DFT results

Formula & Space group & Method & Remark & Volume [Å³ per atom] & measured \\
\hline
Bi7O5F11 & C2, monoclinic & DFT-HSE06 & it relaxed far from the starting structure & 15.2 & volume = 14.85 Å³/atom (293 K, diffraction) \\
NbS2Cl2 & C2/m, monoclinic & r²SCAN+D4 & - & 22.0 & volume = 21.75 Å³/atom (diffraction) \\
C15 TaV2 & - & r²SCAN+D4 & - & 14.8 & volume = 15.29 Å³/atom (diffraction) \\
β-GeS2 & P2_1/c, monoclinic & revTPSS & it relaxed far from the starting structure & 34.6 & volume = 25.78 Å³/atom (diffraction) \\
AlBr3 & P21/c & SCAN & - & 34.2 & volume = 33.86 Å³/atom (diffraction) \\
Ni3Sn4 & C2/m, monoclinic & OFR2 & - & 17.5 & volume = 17.86 Å³/atom (diffraction) \\
KV2O4(IO3)3 & Ima2, orthorhombic & BEEF-vdW & - & 16.5 & volume = 15.30 Å³/atom (293 K, diffraction) \\
ZnAs2 & P2_1/c, monoclinic & optB88-vdW & - & 24.0 & volume = 23.29 Å³/atom (diffraction) \\
rock-salt LaSe & - & DFT (LDA) & - & 26.7 & volume = 27.82 Å³/atom (diffraction) \\
Sc5Sn3 & P6_3/mcm, hexagonal & r²SCAN+D3 & - & 23.0 & volume = 22.85 Å³/atom (diffraction) \\
bixbyite-type Tm2S3 & - & r²SCAN+rVV10 & - & 24.1 & volume = 24.35 Å³/atom (diffraction) \\
Fe3Al2Si3O12 & Ia-3d & DFT-HSE06 & - & 9.6 & volume = 9.57 Å³/atom (293 K, diffraction) \\
Ag8SiS6 & Pna21 & r²SCAN+rVV10 & it relaxed far from the starting structure & 19.3 & volume = 19.59 Å³/atom (diffraction) \\
beta-SrCN2 & - & BLYP & - & 18.0 & volume = 17.12 Å³/atom (293 K, diffraction) \\
diaoyudaoite (NaAl11O17) & - & BLYP & - & 11.1 & volume = 10.53 Å³/atom (diffraction) \\
NaCl-type TmAs & - & RPBE & - & 24.3 & volume = 23.28 Å³/atom (diffraction) \\
Mn15Si26 & I-42d & AM05 & - & 11.6 & volume = 12.18 Å³/atom (diffraction) \\
β-GeTe & - & revPBE+D3 & - & 25.4 & volume = 27.16 Å³/atom (diffraction) \\
Na2Ti6O13 & C2/m & LAK & - & 12.4 & volume = 12.20 Å³/atom (diffraction) \\
TbN & Fm-3m, cubic & PBE0 & - & 14.9 & volume = 15.01 Å³/atom (diffraction) \\
skutterudite RhAs3 & - & revTPSS & - & 19.0 & volume = 18.86 Å³/atom (diffraction) \\
alpha-Rh2O3 & - & AM05 & - & 10.4 & - \\
Rh2VSn & I4/mmm, tetragonal & HSEsol & - & 14.8 & volume = 15.04 Å³/atom (diffraction) \\
GdPd3 & Pm-3m, cubic & PET-OMat (a learned potential that was trained on PBE), at its own relaxed structure and not DFT's & - & 17.9 & volume = 16.98 Å³/atom (diffraction) \\